DFT results

Formula & Space group & System & Method & Remark & Result & measured \\
\hline
potassium cobalt nickel oxide K3CoNiO4 & Cmcm, orthorhombic & - & PBE+U & - & largest spin moment on one atom 1.790 μB & - \\
Fe3Li3O8Te & R-3m, rhombohedral & - & r²SCAN+rVV10 & - & largest spin moment on one atom 3.836 μB & - \\
Ba2CoCuO6 & P-3m1 & -4.5% uniaxial strain along [0001], other dimensions held & DFT (PBEsol) & doubtful & largest spin moment on one atom 0.574 μB; energy relative to the unstrained cell 19.86 meV/atom; uniaxial stress, positive in tension -12.73 GPa & - \\
AgCrSSe & R3m, rhombohedral & at 3 GPa & PBEsol+U & - & largest spin moment on one atom 3.133 μB & - \\
scandium nickel fluoride ScNi2F8 & I-42m, tetragonal & - & PBE+U & - & largest spin moment on one atom 1.950 μB & - \\
Heusler AlCrFe2 & - & - & DFT (PBE) & - & largest spin moment on one atom 0.928 μB & - \\
Fe2O18P6Rb & P-1, triclinic & - & PBE+U & - & largest spin moment on one atom 4.390 μB & - \\
vanadium chromium tungsten silicide V2Cr2W2Si5 & Ibam, orthorhombic & - & DFT (PBE) & - & largest spin moment on one atom 0.550 μB & - \\
lanthanum iron aluminum oxide La2FeAlO6 & P4/mmm, tetragonal & - & SCAN & doubtful & largest spin moment on one atom 2.318 μB & - \\
strontium titanium ruthenium oxide Sr2TiRuO6 & P4/mmm, tetragonal & at 6 GPa & hybrid DFT (HSE06) & doubtful & largest spin moment on one atom 1.117 μB & - \\
nickel gallium aluminum boride Ni4Ga2AlB2 & P4/mmm, tetragonal & - & DFT (PBE) & - & largest spin moment on one atom 0.000 μB & - \\
La3FeAl2O9 & P4/mmm & - & DFT (LDA) & doubtful & largest spin moment on one atom 1.949 μB & - \\
magnesium cadmium vanadium oxide MgCdV2O7 & Ima2, orthorhombic & - & DFT (r2SCAN) & - & largest spin moment on one atom 0.000 μB & - \\
NiAs-type manganese selenide & - & under biaxial strain of -2% in the (0001) plane & DFT (PBEsol) & - & largest spin moment on one atom 3.705 μB; energy relative to the unstrained cell 4.552 meV/atom; mean in-plane stress, positive in tension -2.091 GPa & - \\
calcium nickel arsenide Ca4Ni5As5 & Cmcm, orthorhombic & - & DFT (PBE) & - & largest spin moment on one atom 0.010 μB & - \\
K-Eu-Pd-Cu compound KEuPd5Cu5 & Cmm2, orthorhombic & - & DFT (r2SCAN) & - & largest spin moment on one atom 6.712 μB & - \\
VO2 & I4/mmm & - & hybrid DFT (HSE06) & - & largest spin moment on one atom 0.820 μB & - \\
manganese zinc titanium oxide MnZnTi2O6 & R3, rhombohedral & +2.25% shear, axes [1-100] and [11-20] & DFT (PBE) & - & largest spin moment on one atom 4.230 μB; energy relative to the unstrained cell 1.258 meV/atom; shear stress 1.664 GPa & - \\
sodium lithium manganese sulfide NaLiMn4S8 & F-43m, cubic & - & DFT (r2SCAN) & - & largest spin moment on one atom 3.424 μB & - \\
Co3GeNb3Si2 & P-62m, hexagonal & - & DFT (PBE) & - & largest spin moment on one atom 0.000 μB & - \\
cobalt chromate & Cmcm, orthorhombic & under biaxial strain of +0.8% in the (010) plane & DFT (PBE) & - & largest spin moment on one atom 2.428 μB; energy relative to the unstrained cell 0.885 meV/atom; mean in-plane stress, positive in tension 1.292 GPa & - \\
CaAgCrF6 & P-31c & - & DFT (r2SCAN) & - & largest spin moment on one atom 2.870 μB & - \\
chromium sulfide bromide & - & ultrathin sheet, +2.4% in-plane uniaxial strain perpendicular to the shortest lattice vector & PBE+U & - & largest spin moment on one atom 2.986 μB & - \\
tantalum vanadium selenide Ta3VSe8 & P3m1, trigonal & - & hybrid DFT (HSE06) & - & largest spin moment on one atom 1.252 μB & - \\
magnesium cobalt manganese oxide MgCo2Mn2O8 & Imm2, orthorhombic & - & PBE+U & - & largest spin moment on one atom 3.200 μB & - \\
SbFeNi2O6 & R3 & - & DFT (r2SCAN) & - & largest spin moment on one atom 1.659 μB & - \\
manganese dioxide & P42nm, tetragonal & uniaxially strained by +0.5% along [110] & DFT (PBE) & - & largest spin moment on one atom 2.213 μB; energy relative to the unstrained cell 0.303 meV/atom; uniaxial stress, positive in tension 1.962 GPa & unstrained MnO2 (rutile, P42/mnm): ordered moment 2.34 μB (for Mn, neutron scattering) \\
MnC2O6 & P21/c & spins alternating (001) planes & r²SCAN+D3(BJ) & - & largest spin moment on one atom 2.992 μB; energy relative to the ferromagnetic start -7.86 meV per Mn atom & - \\
cobalt carbonate & R-3c, rhombohedral & uniaxially strained by -1.5% along [0001] & DFT (PBEsol) & - & largest spin moment on one atom 2.497 μB & - \\
FeCl3 & Pm-3m & at 2 GPa & SCAN & - & largest spin moment on one atom 3.771 μB & FeCl3 (R-3) at ambient pressure: ordered moment 4.3 μB (for Fe, 4.2 K, neutron diffraction) \\
cobalt tungsten phosphide CoWP & Pnma, orthorhombic & - & DFT (PBE) & - & largest spin moment on one atom 0.000 μB & - \\
manganese titanate & R3c, rhombohedral & under biaxial strain of +3% in the (0001) plane & DFT (LDA) & - & largest spin moment on one atom 4.644 μB & unstrained MnTiO3 (R3c): ordered moment 3.9 μB (for Mn, at 2 K, by neutron diffraction) \\